formula, space group, case, method, remark, result, measured
GeGa2Te4, R-3m, -, rVV10, -, density of states within about 0.2 eV of the Fermi energy 0.433 states/eV per atom; elastic stiffness coefficient c11 55.84 GPa; elastic stiffness coefficient c12 41.94 GPa; elastic stiffness coefficient c13 24.42 GPa; elastic stiffness coefficient c33 36.88 GPa; elastic stiffness coefficient c44 -4.64 GPa, -
NaLaRuH6, No. 216, -, PBEsol, -, K0 62 GPa, -
LiRhPdZn, No. 216, -, HSE06, -, "elastic stiffness coefficient c44 71.34 GPa; ν_VRH 0.324; polycrystalline longitudinal sound velocity 4.723 km/s; speed of sound (shear waves, polycrystal) 2.409 km/s; Debye temperature from elastic wave velocities 339.9 K", -
YInS2, R-3m, -, PBEsol, -, "elastic stiffness coefficient c13 30.76 GPa; elastic stiffness coefficient c33 93.24 GPa; elastic stiffness coefficient c44 26.81 GPa; ν_VRH 0.260; polycrystalline longitudinal sound velocity 4.325 km/s; speed of sound (shear waves, polycrystal) 2.465 km/s", -
γ-InSe, -, -1.2% (0001) biaxial strain, r2SCAN+D4, -, volume 29.4 Å³/atom, -
Cu2ZnGeTe4, No. 82, -0.5% (110) biaxial strain, PET-OMat-S (machine-learned potential), -, min. optical phonon freq. at Γ (imag. as negative) 51.86 cm⁻¹, -
Pt2CdB, No. 164, -, mBEEF, doubtful: it relaxed to a cell whose proportions differ from the given one's by over 8%, density of states within about 0.2 eV of the Fermi energy 0.354 states/eV per atom; mean magnitude of the group velocity on the Fermi surface 6.903 10⁵ m/s, -
B5P2AsBi2, No. 5, -, WC, -, calculated smallest direct gap 1.394 eV, -
In4HgSeTe2, P2/m, -, r²SCAN, without LO-TO splitting, highest Γ-point phonon frequency 120 cm⁻¹, -
La2Pd2O5, No. 84, strained +3% in shear between [001] and [110], AM05, -, calculated smallest direct gap 1.260 eV, -
BaBi2ZrO6, R-3, -, r²SCAN, without LO-TO splitting, highest Γ-point phonon frequency 635 cm⁻¹, -
L10 TiGa, No. 123, -, MS-PBEl, doubtful: it includes the strain energy of another functional's geometry, formation energy from the elements -0.54 eV per atom, -
stannite Cu2CdSiTe4, I-42m, -, r²SCAN, -, cell length a 6.147 Å; c 11.85 Å; density 5.768 g cm⁻³; average distance from each atom to its closest neighbor 2.595 Å; average nearest-neighbor distance around Cu (CN = 4) 2.574 Å, "a = 6.073 Å (tetragonal), density = 5.8811 g/cm³ (tetragonal, calculated from X-ray cell)"
Al2CS, No. 115, strained +4.5% in shear between [001] and [110], r²SCAN, -, strain energy per atom 8.861 meV atom⁻¹; shear stress 4.163 GPa, -
ReMn2Ga, Fm-3m, -, HSE06, -, calculated electronic band gap 0.00 eV, -
CrRu2Si, R-3m, -, PBEsol, -, magnetic moment per atom 0.00 μB/atom, -
CuNi3Al4, No. 65, -, PBEsol+DMFT, -, maximum long-time d-shell magnetic moment in the paramagnetic phase 0.031 μ_B; highest instantaneous on-site magnetic moment of the d electrons 0.925 μ_B; quasiparticle mass renormalization 1.115, -
La3ZnCdSn2, No. 44, -, r²SCAN, doubtful: the cell and its end members may not have kept one structure, alloy formation enthalpy from the Immm parent compounds La3Zn2Sn2 and La3Cd2Sn2 2.223 meV atom⁻¹, -
Lu2Co2Al, Immm, -, SevenNet-l3i5 (machine-learned potential), -, min. optical phonon freq. at Γ (imag. as negative) 81.24 cm⁻¹, -
LaCoH6, No. 166, -1% (0001) biaxial strain, LDA, -, strain energy per atom 0.910 meV atom⁻¹; mean biaxial stress (tension positive) -1.882 GPa, -
Ga4Sb3As, No. 156, -, PBEsol, without LO-TO splitting, highest Γ-point phonon frequency 246 cm⁻¹, -
Na2CuAs, No. 63, -, r²SCAN, -, min. optical phonon freq. at Γ (imag. as negative) 96.40 cm⁻¹, -
Hg3MgS2Se2, No. 35, -, rSCAN, doubtful: it includes the strain energy of another functional's geometry, formation energy from the elements -0.55 eV per atom, -
AgSeO3, P-1, -, r2SCAN+D3(BJ), doubtful: it relaxed to a cell whose proportions differ from the given one's by over 8%, formation energy from the elements -0.47 eV per atom, -
Ag2CuSnS4, No. 82, -, r2SCAN+SOC, -, volume 22.2 Å³/atom, -
CdIn2Se4, P-42m, -, TASK, -, calculated smallest direct gap 2.092 eV, smallest direct gap = 1.72 eV (photocurrent spectral response in a photoelectrochemical cell)
In2SeBr2Cl2, No. 69, -, r2SCAN+SOC, -, directionally averaged hole effective mass (harmonic mean) 0.447 m₀; alloy formation enthalpy from the I4/mmm parent compounds In2SeCl4 and In2SeBr4 -0.847 meV atom⁻¹, -
Na2ThAu2Te4, C2/m, -, PBEsol, -, min. optical phonon freq. at Γ (imag. as negative) 28.44 cm⁻¹, -
Cs4Na2Li2Te3Se, Fmm2, -, r2SCAN+D3(BJ), doubtful: it includes the strain energy of another functional's geometry, alloy formation enthalpy from the P-4m2 parent compounds Cs2NaLiTe2 and Cs2NaLiSe2 8.328 meV atom⁻¹, -
TiAl, No. 63, -, BEEF-vdW, -, volume 16.5 Å³/atom, -
GdSbO4, No. 13, -, r²SCAN, -, volume 12.9 Å³/atom, -
AuCu, No. 221, -, LDA, doubtful: it includes the strain energy of another functional's geometry, energy per atom referenced to the I41/amd structure -20.42 meV atom⁻¹, -